Within PET-OMAD-S (machine-learned potential), Br2ClInSr (P21/m) (remark: without LO-TO splitting) is found to have a top zone-centre optical mode of 183 cm⁻¹.
S replacing I in a sheet of Ca2I6Mn (sublattice concentration 1/24) was studied in r²SCAN, where its net spin magnetization integrated over the cell equals 19 μB and its largest atomic spin magnetic moment equals 4.661 μB.
Ni4Pt5 (001) (C2/m) (d_slab = 7.6 Å) was studied in HSE06 (remark: doubtful: it includes the strain energy of another functional's geometry), where its surface energy σ equals 1.85 J/m^2.
A neutral Sn-on-Pd antisite (site 1 of 3) in Pd4NiCuSn2 (Pmmm) (32-atom cell) was studied in HSE06, where its density of electronic states g(E) within roughly 0.4 eV on either side of the Fermi level equals 0.372 states/eV per atom.
CHfNbS (P-6m2) was studied in r²SCAN, where its elastic modulus C33 equals 355.4 GPa, its elastic modulus C44 equals 141.1 GPa, its νH equals 0.236, its longitudinal wave velocity of the polycrystalline aggregate equals 6.260 km/s, its transverse sound velocity vt of the polycrystalline aggregate equals 3.680 km/s and its Debye temperature derived from elastic moduli equals 500.6 K.
Within HSE06, Si replacing P in PSbSnZn (Cc) (Si doping level: 25%) is found to have a calculated widest DOS gap near the Fermi level EF of 0.460 eV and a calculated E_gap (HOMO-LUMO) of 0.000 eV.
Within LDA, CuMg2Sc3 (110) (P4/mmm) (d_slab = 6.9 Å) (remark: doubtful: it includes the strain energy of another functional's geometry) is found to have a surface energy σ of 1.24 J/m^2.
Within HSE06, the (101) surface of LaTeSe2O (P4/nmm) (7.9 Å film) (remark: doubtful: it includes the strain energy of another functional's geometry) is found to have a surface energy σ of 0.58 J/m^2.
Within PBEsol, IrSnTe4 (C2/m) is found to have a density of electronic states g(E) within roughly 0.2 eV on either side of the Fermi level of 0.403 states/eV per atom.
BaGe3Sr (001) (Cmcm) (d_slab = 10.5 Å) was studied in HSE06, where its calculated electronic band gap equals 0.00 eV.
Within PBEsol, perovskite O3RuY (100) (d_slab = 5.8 Å) is found to have a calculated electronic band gap of 0.24 eV. Measurements on bulk O3RuY (Pnma) find a band gap of 0.07 eV (temperature dependence of resistivity).
O replacing F in F6NbRb2 (P-3m1) (sublattice concentration 1/18) was studied in SG4 (remark: doubtful: the cells may differ in a second way, such as a distortion that only some of them made, so their differences needn't come from the stated change), where its density of electronic states g(E) within roughly 0.4 eV on either side of the Fermi level equals 0.081 states/eV per atom.
Within HSE06, a nanosheet of Cl2PRh (remark: doubtful) is found to have an electron affinity (EA) of 4.58 eV.
Within AM05, neutral N at an interstitial site in C3OTi4 (R-3m) (32 atoms per supercell) is found to have a density of electronic states g(E) within roughly 0.4 eV on either side of the Fermi level of 0.324 states/eV per atom.
Br4CoCu2 (101) (I-42m) (d_slab = 9.9 Å) was studied in MACE-MPA-0 (machine-learned potential), where its surface energy σ equals 0.05 J/m^2.
Within r2SCAN-L, Ta replacing Pt in fluorite-type PtSn2 (sublattice concentration 1/8) is found to have a density of electronic states g(E) within roughly 0.4 eV on either side of the Fermi level of 0.439 states/eV per atom.
HfNb2Sn2Zr (I4mm) was studied in PET-OMat-S (machine-learned potential), where its formation energy equals -0.35 eV/atom.
A neutral Ag-site vacancy (site 2 of 5) in ordered Ag3In0.25Al0.75 (P4/mmm) (32 atoms per supercell) was studied in AM05 (remark: doubtful), where its density of electronic states g(E) within roughly 0.4 eV on either side of the Fermi level equals 0.335 states/eV per atom.
Within rMS-RPBEl, InTe-II (remark: doubtful) is found to have a density of electronic states g(E) within roughly 0.4 eV on either side of the Fermi level of 0.497 states/eV per atom.
Within HSE06, Na replacing Ca (6-fold site) in Ca2LaO6Ru (Pc) (sublattice concentration 1/8) (remark: not the ground state) is found to have a calculated E_gap (HOMO-LUMO) of 1.020 eV, a net spin magnetization integrated over the cell of 11 μB and a largest atomic spin magnetic moment of 1.863 μB.
Within PBEsol, GaNi2Pt (I-4m2) is found to have a Debye temperature derived from elastic moduli of 333.0 K.
AlCu6GaZr4 (Fmm2) was studied in r2SCAN-L (remark: doubtful: it includes the strain energy of another functional's geometry), where its formation energy equals -0.25 eV/atom.
Within HSE06, a neutral Si vacancy in LaCo2SiP (I4mm) (25-atom cell) is found to have a density of electronic states g(E) within roughly 0.4 eV on either side of the Fermi level of 0.322 states/eV per atom, a spin polarization near the Fermi level of 1.74 %, a net spin magnetization integrated over the cell of 12.04 μB and a largest atomic spin magnetic moment of 1.527 μB.
Co16HfRu4Zr3 (P-43m) was studied in PET-OMat-S (machine-learned potential), where its modulus of rigidity (Hill average) equals 68.56 GPa, its polycrystalline Young's modulus (Hill) equals 183.3 GPa, its ω_max(Γ) of the simulation cell equals 344.7 cm⁻¹, its energy relative to the composition-weighted average of ZrRuCo4 and HfRuCo4 in their F-43m forms equals -0.156 meV atom⁻¹, its νH equals 0.337 and its longitudinal wave velocity of the polycrystalline aggregate equals 5.385 km/s.
Within MACE-MPA-0 (machine-learned potential), Ti substituting for Y in LaY2Ni4Zn2 (C2/m) (1 in 8) is found to have a substitution energy E_sub of 0.90 eV.
Cu2Ge3O8 (C2/m) was studied in PBEsol (remark: not the ground state), where its volume equals 10.4 Å³/atom.
A neutral N-on-C antisite defect in CNSi2Ti4 (P-3m1) (32 atoms per supercell) was studied in HSE06, where its density of electronic states g(E) within roughly 0.4 eV on either side of the Fermi level equals 0.318 states/eV per atom.
A neutral O-site vacancy (next to 3 Pt) in a sheet of O6Pt2Sn (27 atoms per supercell) was studied in sX-LDA (remark: doubtful: the run may have ended in a false, metastable or unconverged electronic or spin state), where its calculated widest DOS gap near the Fermi level EF equals 1.810 eV and its calculated E_gap (HOMO-LUMO) equals 1.810 eV.
Ag2CuLi3 (Amm2) was studied in PET-MAD-S 1.6 (machine-learned potential), where its bulk modulus B equals 47 GPa.
AgAuAl (Fmm2) was studied in MACE-MPA-0 (machine-learned potential), where its volume equals 16.9 Å³/atom.
Cd2Mg2S3Se (010) (Cm) (d_slab = 4.1 Å) was studied in PET-OMat-S (machine-learned potential), where its surface energy σ equals 0.33 J/m^2.
A neutral Sn-site vacancy (site 1 of 4) in Si2Sn (Pm) (24 atoms per supercell) was studied in r²SCAN, where its avg. 1NN radial relaxation around the defect (+ outward, − inward) equals -0.833 Å and its largest atomic shift in the host crystal equals 2.919 Å.